Calculated properties

[r2SCAN] Ge3Pb4Si (R3m, rhombohedral): lowest zone-center optical phonon frequency (negative if imaginary) = 11.08 cm-1
[r2SCAN] wurtzite-derived Mg2N3P, +2% (100) biaxial strain: lowest zone-center optical phonon frequency (negative if imaginary) = 229.7 cm-1, one-third of the trace of the high-frequency dielectric tensor = 4.004, direction-averaged n(0) = 2.001
[HSE06] Cs3FO4 (I4/mmm, tetragonal): lowest zone-center optical phonon frequency (negative if imaginary) = -116.0 cm-1
[r2SCAN] Ir7NiTa4 (C2/m, monoclinic), +2% (001) biaxial strain: lowest zone-center optical phonon frequency (negative if imaginary) = 50.90 cm-1
[r2SCAN] TaTi2W3 (P4/mmm, tetragonal): lowest zone-center optical phonon frequency (negative if imaginary) = 59.10 cm-1
[PBEsol] delafossite CuGaO2 (R-3m, rhombohedral), -0.5% (10-10) biaxial strain: lowest zone-center optical phonon frequency (negative if imaginary) = 130.2 cm-1
[PET-OMat-S (machine-learned potential)] HfN2Y (R-3m, rhombohedral): lowest zone-center optical phonon frequency (negative if imaginary) = 131.9 cm-1
[PBEsol+D4] ceria (CeO2) (Fm-3m, cubic), under +1.5% shear between [001] and [110]: lowest zone-center optical phonon frequency (negative if imaginary) = 280.3 cm-1, one-third of the trace of the high-frequency dielectric tensor = 7.723, direction-averaged n(0) = 2.779 [measured: unstrained CeO2 (Fm-3m): electronic permittivity = 5.31 (single crystal, transmissivity and reflectivity), refractive index = 2.42 (at 589 nm)]
[PET-OMAD-S (machine-learned potential)] InGaN2 (P3m1), -2% uniaxial strain along [0001]: lowest zone-center optical phonon frequency (negative if imaginary) = 102.0 cm-1
[PBEsol] Ba2BiNbO6 (R-3, rhombohedral): lowest zone-center optical phonon frequency (negative if imaginary) = 15.27 cm-1, one-third of the trace of the high-frequency dielectric tensor = 6.057, direction-averaged n(0) = 2.461, birefringence (ne − no) = -0.024
[r2SCAN] CdCsF4Tl (I4mm, tetragonal): lowest zone-center optical phonon frequency (negative if imaginary) = -56.16 cm-1, one-third of the trace of the high-frequency dielectric tensor = 2.724, direction-averaged n(0) = 1.650, birefringence (ne − no) = 0.002
[r2SCAN] BiKSe2 (R3m, rhombohedral), under 4.5 GPa pressure: lowest zone-center optical phonon frequency (negative if imaginary) = 75.25 cm-1, one-third of the trace of the high-frequency dielectric tensor = 8.262, direction-averaged n(0) = 2.874